At the PBE level, CuAg₃O₂ (space group R-3m, no. 166) shows a volume per atom of 17.2 Å³/atom.
At the SevenNet-l3i5 (machine-learned potential) level, MoIr (space group P-3m1, no. 164) shows a volume per atom of 15.4 Å³/atom. Measurements on MoIr (Pmma) find a volume of 14.64 Å³/atom (diffraction).
At the PET-MAD-S 1.6 (machine-learned potential) level, In₂AlSb₂As (space group P3m1, no. 156) shows a volume per atom of 30.8 Å³/atom.
At the PBE+D3(BJ) level, ReMoS2Te2 (space group P3m1) (-2% biaxial strain in the (0001) plane) shows a volume per atom of 19.4 Å³/atom.
At the PBEsol level, InGaN₂ (space group P3m1, no. 156) shows a volume per atom of 13.4 Å³/atom.
At the BLYP level, Sr2SnTiO6 (space group P4/mmm) shows a volume per atom of 13.5 Å³/atom.
According to PET-OMat-S (machine-learned potential), HfZrNbN₃ (space group P3m1, no. 156) (+1.6% (0001) biaxial strain) has a volume per atom of 11.8 Å³/atom.
At the LDA level, GePbCSn (space group R3m) shows a volume per atom of 23.3 Å³/atom.
According to r²SCAN, MgZnTe₂ (space group R3m, no. 160) has a volume per atom of 31.1 Å³/atom.
At the r²SCAN level, bromargyrite (AgBr) shows a volume per atom of 24.2 Å³/atom. In experiments on it, the volume is 24.07 Å³/atom (diffraction).
At the r²SCAN level, VTiC₂ (space group P4/mmm, no. 123) shows a volume per atom of 9.5 Å³/atom.
According to PBE, SrSnO₃ (space group P4/mbm, no. 127) (-0.75% (001) biaxial strain) has a volume per atom of 13.7 Å³/atom. Experiment gives unstrained SrSnO3 (Pnma) a volume of 13.07 Å³/atom (diffraction).
At the PBEsol level, K₄CdAs₂ (space group R-3m, no. 166) shows a volume per atom of 37.6 Å³/atom. As measured, it has a volume of 38.42 Å³/atom (diffraction).
According to PET-OMAD-S+D3(BJ) (machine-learned potential), MgZnSi2N4 (space group P21) (-0.8% uniaxial strain along [100]) has a volume per atom of 10.2 Å³/atom.
According to r²SCAN, ReFeAs (space group P-62m) (at 10 GPa) (remark: doubtful) has a volume per atom of 12.6 Å³/atom.
At the r²SCAN level, Li₄Nb₃Mn₃Te₂O₁₆ (space group Cm, no. 8) (-1.2% axial strain in the [010] direction) (remark: not the ground state) shows a volume per atom of 12.3 Å³/atom.
At the PET-OMat-S (machine-learned potential) level, IrZn (space group P6₃/mmc, no. 194) shows a volume per atom of 17.6 Å³/atom.
At the r²SCAN level, BVC2 (space group P3m1) shows a volume per atom of 9.1 Å³/atom.
According to PBE, 4H-Ge (space group P63/mmc) (at 8 GPa) has a volume per atom of 21.6 Å³/atom. Experimentally, Ge (Fd-3m) at ambient pressure has a volume of 22.64 Å³/atom (298 K, diffraction).
According to PBEsol, TiWCN (space group R3m, no. 160) has a volume per atom of 9.9 Å³/atom.
At the BKS (force field) level, alpha-quartz SiO₂ (-2% (0001) biaxial strain) shows a volume per atom of 12.3 Å³/atom. As measured, unstrained SiO2 (P3221) has a volume of 12.58 Å³/atom (298 K, diffraction).
According to GFN1-xTB (tight binding), SnSi7 (space group P21/m) (+1.6% uniaxial strain along [001]) has a volume per atom of 23.0 Å³/atom.
According to PBE, orthorhombic SrH₂ (-3.6% (001) biaxial strain) has a volume per atom of 14.2 Å³/atom. In experiments on unstrained SrH2 (Pnma), the volume is 14.93 Å³/atom (293 K, diffraction).
According to r²SCAN, Ta₂VC₃ (space group Immm, no. 71) (+2.4% (001) biaxial strain) has a volume per atom of 10.9 Å³/atom.